Hf2NiAu (P4mm) was studied in WC, where its density of states within about 0.2 eV of the Fermi level equals 0.610 states/eV per atom and its mean Fermi velocity equals 3.908 10⁵ m/s. Within DFT-r2SCAN, fluorite-type PtIn2 (+1.5% [110] uniaxial strain) is found to have a lowest optical phonon at the zone centre (negative if imaginary) of 132.0 cm⁻¹. Na3H2F (I4/mmm) was studied in SevenNet-0 (machine-learned potential), where its lowest optical phonon at the zone centre (negative if imaginary) equals 105.8 cm⁻¹. In experiments on unstrained BaZnBO3F (P-6), the optical gap is 5.56 eV (UV cut-off). Within DFT-HSE06, BaZnBO3F (P-6) (+3% biaxial strain in the (11-20) plane) is found to have a computed band gap of 5.25 eV. cubic Mg2Si ((001)-plane biaxial strain: +1%) was studied in DFT-PBEsol, where its lowest optical phonon at the zone centre (negative if imaginary) equals 248.7 cm⁻¹. Mg4Cu4Sn3Sb (P-43m) was studied in PET-OMAD-S (machine-learned potential), where its transverse speed of sound in a polycrystal equals 2.515 km/s and its elastic Debye temperature equals 310.3 K. ScRh3B2 (P6/mmm) was studied in optB88-vdW, where its volume equals 12.8 Å³/atom. Within PET-OMAD-S (machine-learned potential), CuAgHgGeSe3Te (P1) is found to have a transverse speed of sound in a polycrystal of 1.524 km/s and an elastic Debye temperature of 173.8 K. Within DFT-r2SCAN, Na2LaScSeS3 (Pm) ((010)-plane biaxial strain: -1%) is found to have an energy relative to the unstrained cell of 1.401 meV/atom and a mean in-plane stress, positive in tension of -0.968 GPa. Within optB88-vdW, La2ZnIn (Pmm2) (remark: doubtful: it includes the strain energy of another functional's geometry) is found to have an energy of formation of -0.40 eV/atom. Within DFT-r2SCAN, 1T-SiTe2 (P-3m1) (on the lattice of AsTe2) (remark: doubtful) is found to have a mean Fermi velocity of 7.352 10⁵ m/s. Within PET-MAD-S 1.6 (machine-learned potential), Mg3Hg3Se2S4 (Cm) is found to have a lowest optical phonon at the zone centre (negative if imaginary) of 26.19 cm⁻¹. Within r²SCAN+D3(BJ), Ag3Au3TaNbS8 (C222) is found to have a mean electron mass of 0.38 m_e. When unstrained HgTe (F-43m) is measured, the volume is 33.50 Å³/atom (diffraction). Within DFT (LDA), HgTe (P42/mnm) ((001)-plane biaxial strain: +1.5%) is found to have a volume of 36.0 Å³/atom. Within DFT-r2SCAN, ordered Rb0.2Cs0.6K0.2F (Cm) is found to have an energy of formation of -2.86 eV/atom. Within PET-OMAD-S (machine-learned potential), stannite-type Cu2CdSiTe4 ((001)-plane biaxial strain: +0.5%) is found to have a volume of 27.6 Å³/atom.